## GaAlPSb [R3m]
PBE results
remark: doubtful
D(E) averaged from about 0.2 eV below to about 0.2 eV above EF: 0.029 states/eV per atom

## calcium beryllium germanide CaBe₂Ge₂ [P4/nmm], neutral point defect V_Be (4-fold site), 30-atom cell
PBEsol results
D(E) averaged from about 0.4 eV below to about 0.4 eV above EF: 0.217 states/eV per atom

## 1T-PtSe₂ [P3̄m1], 2D form, 2 layers
PBE results
computed direct gap Eg,dir: 0.840 eV

## HfZrCN [R3m]
PBEsol results
D(E) averaged from about 0.2 eV below to about 0.2 eV above EF: 0.245 states/eV per atom
Fermi velocity averaged over the Fermi surface: 8.491 10⁵ m/s

## tungsten molybdenum silicide W₂MoSi₆ [Fmmm], neutral point defect V_W, 27-atom cell, from the pure elements
r2SCAN+SOC results
remark: doubtful: it includes the strain energy of another functional's geometry
formation enthalpy: 3.60 eV

## Ag [R3̄m], (0001) facet, 21.8 Å film
PBEsol results
WF: 4.58 eV
observed: Ag (phase not stated): work function = 4.64 eV (one particular crystal face)

## Hf-Ru-Ni compound Hf₂RuNi [Fm3̄m], (110) facet, 9.1 Å film
SevenNet-l3i5 (machine-learned potential) results
surface energy per unit area: 1.14 J/m²

## chalcopyrite MgSiP₂ [I4̄2d], point defect In_Si, 25% In
PBE results
remark: doubtful
cell spin magnetic moment: 0.368 Bohr magnetons
largest atomic spin magnetic moment: 0.042 Bohr magnetons

## Pb4S2SeTe [C2/m], (100) surface, 21.1 Å film
r²SCAN results
CBM depth below vacuum: 4.31 eV

## InGa3As4 [Cm], (010) surface, 4.1 Å film
PBEsol results
remark: doubtful: it includes the strain energy of another functional's geometry
surface energy per unit area: 0.49 J/m²

## ordered GaP₀.₂As₀.₈ [Cm]
PBE+D3 results
computed widest band gap in the vicinity of the Fermi level: 0.708 eV
computed E_LUMO − E_HOMO: 0.708 eV
observed: GaP0.2As0.8 (alloy, F-43m): band gap = 1.62 eV (300 K)

## diamond-cubic Ge [Fd-3m], (111) surface, 13.1 Å film, hydrogen-capped
PBE results
CBM depth below vacuum: 3.84 eV